| Crystal | Space group | Case | Method | Remark | Result | experimental value |
|---|---|---|---|---|---|---|
| ZrTiTe6 | No. 6 | - | OFR2 | - | mean density of states in a window of roughly ±0.2 eV centred on E_F 0.309 states/eV per atom | - |
| AgInSn | No. 10 | - | r²SCAN+SOC | - | average volume per atom 23.1 Å³ per atom | - |
| Rb2SICl3Br2 | Fmm2 | - | HSE06 hybrid DFT | - | calculated minimum direct band gap 2.434 eV | - |
| β-InSe | - | uniaxial strain ∥ [11-20]: -0.5% | HSE06+D3 | - | calculated minimum direct band gap 1.308 eV | unstrained InSe (P63/mmc): band gap 1.34 eV (single crystal, 17 K, optical absorption edge) |
| Tl2BiOF5 | I4mm | on the lattice of Cs2BiOF5 | HSE06 hybrid DFT | without LO-TO splitting | highest optical phonon frequency at Γ 690 cm-1 | - |
| RbMgAsBr5Cl | No. 1 | - | DFT (PBEsol) | - | average high-frequency dielectric constant 3.571; orientationally averaged refractive index in the long-wavelength limit 1.890 | - |
| ScZr2ZnN | No. 123 | - | DFT (PBEsol) | without LO-TO splitting | highest optical phonon frequency at Γ 604 cm-1 | - |
| TaW2MoN4 | No. 25 | - | DFT (PBEsol) | - | lowest optical phonon frequency at Γ (imaginary shown as negative) 111.0 cm-1; λ_e-ph 1.234; average distance an electron travels between collisions at room temperature 2.723 nm | - |
| CV2 | No. 164 | uniaxial strain ∥ [11-20]: +1.2% | HSE06 hybrid DFT | - | average volume per atom 10.4 Å³ per atom | unstrained CV2 (Pbcn): volume 10.99 Å³/atom (diffraction) |
| SrCuO6I | P312 | +1.5% uniaxial strain along [1-100] | AM05 | - | largest single-site spin moment (m_max) 0.000 Bohr magnetons | - |
| ScGaN2 | No. 26 | keeping the ScAlN2 lattice | HSE06 hybrid DFT | - | calculated minimum direct band gap 2.750 eV | - |
| LuScTe2BrCl | No. 25 | (001) in-plane biaxial strain of +1.5% | rVV10 | without LO-TO splitting | highest optical phonon frequency at Γ 252 cm-1 | - |
| BaSn2 | No. 194 | - | DFT (PBEsol) | - | phonon resistivity ρ_ph perpendicular to c at room temperature 67.03 μΩ·cm; phonon-induced electrical resistivity in the c direction at room temperature 82.88 μΩ·cm; λ_e-ph 0.299; average distance an electron travels between collisions at room temperature 7.814 nm | - |
| Zr2TiAu | No. 123 | - | HISS | - | single-crystal elastic constant C13 102.7 GPa; single-crystal elastic constant C33 182.8 GPa; single-crystal elastic constant C44 78.63 GPa; Poisson's ratio (Hill) 0.287; polycrystalline longitudinal sound velocity 4.846 km s⁻¹; isotropic aggregate V_S 2.648 km s⁻¹ | - |
| LuScCu2O2Se2 | No. 99 | - | DFT (PBEsol) | - | calculated minimum direct band gap 1.223 eV | - |
| In3AsN2 | No. 36 | - | r2SCAN meta-GGA | - | formation energy -0.11 eV/atom | - |
| Ga7AsSb6 | No. 160 | keeping the In7AsSb6 lattice | MS1 | - | calculated E_g 0.00 eV | - |
| CaMg3Se4 | No. 8 | -3.6% strain along the [010] axis, no transverse cell relaxation | vdW-DF3-opt1 | - | energy relative to the unstrained structure 7.340 meV/atom; stress along the uniaxial loading direction (positive for tension) -2.329 GPa | - |
| Si2CGe | P3m1 | +0.8% biaxial strain in the (0001) plane | DFT (PBEsol) | - | average volume per atom 15.2 Å³ per atom | - |
| InAl6N7 | No. 160 | uniaxial strain ∥ [0001]: -0.5% | HSE12s | - | calculated minimum direct band gap 2.701 eV | - |
| rock-salt TaC | Fm-3m | - | DFT (PBEsol) | - | B_0 346 GPa | bulk modulus 344 GPa (room-temperature experiment of Brown et al. 1966) |
| Bi2Se2Te | No. 139 | - | SG4 | - | lowest optical phonon frequency at Γ (imaginary shown as negative) -56.18 cm-1 | - |
| SiC | No. 44 | at 8 GPa | DFT (PBEsol) | - | average volume per atom 10.8 Å³ per atom | SiC (R3m) at ambient pressure: volume 10.33 Å³/atom (diffraction) |
| Li2YInSeS3 | Pm | - | DFT (PBEsol) | - | lowest optical phonon frequency at Γ (imaginary shown as negative) 63.42 cm-1 | - |